Task: estimate the r²SCAN0 result for SeO₂ (selenious anhydride) (space group P2₁2₁2₁) (under an applied pressure of 2 GPa).
Answer: calculated E_gap 5.9 eV

Task: estimate the r2SCAN meta-GGA result for UGa (space group Cmmm) (input structure: Cmmm, No. 65).
Answer: electronic density of states near the Fermi level (within about 0.4 eV) 1.239 states/eV per atom and spin polarisation in the vicinity of the Fermi level -1.55 %

Task: estimate the PBEsol+DMFT result for RhSn₂ (space group Cmce) (uniaxial strain ε = -2% along [100]).
Answer: max. long-lived d moment (PM state) 0.000 μ_B, largest instantaneous d-shell magnetic moment 1.129 μ_B and QP mass enhancement 1.050

Q: What does HSE06 hybrid DFT give for Hg₃PbTe₄ (space group Pm3̄m)?
A: The calculated E_gap is 0.0 eV.

Task: estimate the HSE06 hybrid DFT result for AgZn₂GaO₄ (space group I4̄2m) (under an applied pressure of 4 GPa).
Answer: calculated min. direct gap 1.936 eV

Q: What does DFT (PBEsol) give for CdZn₂SeTe₂ (space group P3m1) (uniaxial strain ε = +1.5% along [112̄0])?
A: The E_strain is 0.973 meV atom⁻¹ and the longitudinal stress in uniaxial tension (+) or compression (−) is 0.787 GPa.

Task: estimate the optPBE-vdW result for HgF (dimercury difluoride) (space group I4/mmm) (under an applied pressure of 1 GPa).
Answer: cell volume per atom 19 Å³ per atom
Experimentally, HgF (I4/mmm) at ambient pressure has a volume of 18.25 Å³/atom (diffraction).

Task: estimate the r2SCAN meta-GGA result for Rh₈Cu (space group I4/mmm) (under an applied pressure of 8 GPa).
Answer: unit-cell parameter a 7.961 Å, lattice parameter c 3.759 Å, density 12.36 g cm⁻³, average distance from each atom to its closest neighbor 2.647 Å, shortest center-to-vertex distance in the Rh coordination polyhedron 2.645 Å and largest Rh–ligand distance in the first coordination shell 2.665 Å